{"compound": "A-gadolinia", "method": "PET-OMat-S (machine-learned potential)", "remark": "without LO-TO splitting", "highest zone-center phonon frequency [cm-1]": 459, "lab value": "Gd2O3 (Ia-3): highest zone-centre phonon = 569 cm⁻¹ (powder, Raman)"}
{"compound": "Ga3Al3As5Sb", "space_group": "P3m1, #156", "method": "r²SCAN", "remark": "without LO-TO splitting", "highest zone-center phonon frequency [cm-1]": 380}
{"compound": "Ti2V2Si3Ge", "space_group": "Pm, #6", "method": "MACE-MPA-0 (machine-learned potential)", "remark": "without LO-TO splitting", "highest zone-center phonon frequency [cm-1]": 438}
{"compound": "Ba2ScTaO6", "space_group": "P4/mmm, #123", "system": "+1% (110) biaxial strain", "method": "PBE", "remark": "without LO-TO splitting", "highest zone-center phonon frequency [cm-1]": 696}
{"compound": "ε-cobalt monosilicide", "method": "MACE-MPA-0+D3(BJ) (machine-learned potential)", "remark": "without LO-TO splitting", "highest zone-center phonon frequency [cm-1]": 441, "lab value": "highest zone-centre phonon = 423.4 cm⁻¹ (B20 cubic, single crystal, 40 K, inelastic neutron scattering)"}
{"compound": "NbMo", "space_group": "Pm-3m, #221", "method": "PBEsol", "remark": "without LO-TO splitting", "highest zone-center phonon frequency [cm-1]": 257}
{"compound": "FePI", "space_group": "Pmn21, #31", "system": "uniaxial strain ε = +2% along [010]", "method": "PBEsol", "remark": "without LO-TO splitting", "highest zone-center phonon frequency [cm-1]": 398}
{"compound": "cubic lithium iodide", "method": "PBE+D3(BJ)", "remark": "without LO-TO splitting", "highest zone-center phonon frequency [cm-1]": 167, "lab value": "LiI (Fm-3m): highest zone-centre phonon = 144 cm⁻¹ (film, far-infrared transmission)"}
{"compound": "Al2SeS", "space_group": "P-6m2, #187", "system": "+1.6% (0001) biaxial strain", "method": "PBE+D3(BJ)", "remark": "without LO-TO splitting", "highest zone-center phonon frequency [cm-1]": 474}
{"compound": "YTaO4 (yttrium tantalate)", "space_group": "P-4m2, #115", "method": "MACE-MPA-0 (machine-learned potential)", "remark": "without LO-TO splitting", "highest zone-center phonon frequency [cm-1]": 655, "lab value": "YTaO4 (M fergusonite (monoclinic)): highest zone-centre phonon = 825 cm⁻¹ (Raman-active modes only, Raman spectroscopy)"}
{"compound": "Sn2SSe", "space_group": "P4/mmm, #123", "system": "+1.6% uniaxial deformation along [100], cell otherwise fixed", "method": "PBEsol", "remark": "without LO-TO splitting", "highest zone-center phonon frequency [cm-1]": 98}
{"compound": "WSe2", "system": "sheet, -0.5% biaxial strain in its plane", "method": "GFN1-xTB (tight binding)", "remark": "without LO-TO splitting", "highest zone-center phonon frequency [cm-1]": 312}
{"compound": "NaAuO2 (sodium aurate)", "space_group": "P-3m1, #164", "method": "MACE-MPA-0 (machine-learned potential)", "remark": "without LO-TO splitting", "highest zone-center phonon frequency [cm-1]": 345}
{"compound": "W2CGe", "space_group": "P63/mmc", "method": "PBEsol", "remark": "without LO-TO splitting", "highest zone-center phonon frequency [cm-1]": 645}
{"compound": "MoN", "space_group": "P63/mmc", "method": "PBEsol", "remark": "without LO-TO splitting", "highest zone-center phonon frequency [cm-1]": 614}
{"compound": "CuInAl", "space_group": "F-43m, #216", "system": "lattice fixed to that of AuInAl", "method": "PBE", "remark": "without LO-TO splitting", "highest zone-center phonon frequency [cm-1]": 150}
{"compound": "YGaN2", "space_group": "R-3m", "method": "PET-MAD-S 1.6 (machine-learned potential)", "remark": "without LO-TO splitting", "highest zone-center phonon frequency [cm-1]": 626}
{"compound": "Mg2PtGa", "space_group": "F-43m, #216", "method": "SevenNet-0 (machine-learned potential)", "remark": "without LO-TO splitting", "highest zone-center phonon frequency [cm-1]": 264}
{"compound": "CdHgSSe", "space_group": "P3m1", "method": "MACE-MPA-0 (machine-learned potential)", "remark": "without LO-TO splitting", "highest zone-center phonon frequency [cm-1]": 236}
{"compound": "MgCuO2", "space_group": "Amm2, #38", "method": "MACE-MPA-0 (machine-learned potential)", "remark": "without LO-TO splitting", "highest zone-center phonon frequency [cm-1]": 450}
{"compound": "MgGeN2", "space_group": "R3m", "method": "PBEsol", "remark": "without LO-TO splitting", "highest zone-center phonon frequency [cm-1]": 820}
{"compound": "HfSnSSe3", "space_group": "P3m1, #156", "method": "LDA", "remark": "without LO-TO splitting", "highest zone-center phonon frequency [cm-1]": 329}
{"compound": "willemite-II silicon nitride", "space_group": "I-43d, #220", "method": "revPBE+D3(BJ)", "remark": "without LO-TO splitting", "highest zone-center phonon frequency [cm-1]": 948, "lab value": "Si3N4 (P63/m): highest zone-centre phonon = 1047 cm⁻¹ (Raman)"}
{"compound": "L12 Mg3Sn", "method": "PBE", "remark": "without LO-TO splitting", "highest zone-center phonon frequency [cm-1]": 232}
{"compound": "Co6PtNi", "space_group": "P-6m2, #187", "method": "EAM (force field)", "remark": "without LO-TO splitting", "highest zone-center phonon frequency [cm-1]": 311}
{"compound": "In6P5As", "space_group": "C222", "method": "PBE", "remark": "without LO-TO splitting", "highest zone-center phonon frequency [cm-1]": 315}
{"compound": "TiAuAg2", "space_group": "P4/mmm, #123", "method": "EAM (force field)", "remark": "without LO-TO splitting", "highest zone-center phonon frequency [cm-1]": 207}
{"compound": "wurtzite indium antimonide", "space_group": "P63mc, #186", "method": "r²SCAN", "remark": "without LO-TO splitting", "highest zone-center phonon frequency [cm-1]": 176, "lab value": "InSb (zincblende, F-43m): highest zone-centre phonon = 179.6 cm⁻¹ (300 K, polarized micro-Raman)"}
{"compound": "Ga3AlAs4", "space_group": "P-4m2, #115", "system": "+2% (001) biaxial strain", "method": "GFN1-xTB (tight binding)", "remark": "without LO-TO splitting", "highest zone-center phonon frequency [cm-1]": 321}
{"compound": "Mg4Sn3SiAs8", "space_group": "P3m1, #156", "method": "PET-OMat-S (machine-learned potential)", "remark": "without LO-TO splitting", "highest zone-center phonon frequency [cm-1]": 388}
{"compound": "Cu2Al3", "space_group": "P-3m1, #164", "method": "r²SCAN", "remark": "without LO-TO splitting", "highest zone-center phonon frequency [cm-1]": 360}
{"compound": "HfGeO4 (hafnium germanate)", "space_group": "P4/nbm, #125", "method": "SevenNet-0 (machine-learned potential)", "remark": "without LO-TO splitting", "highest zone-center phonon frequency [cm-1]": 768}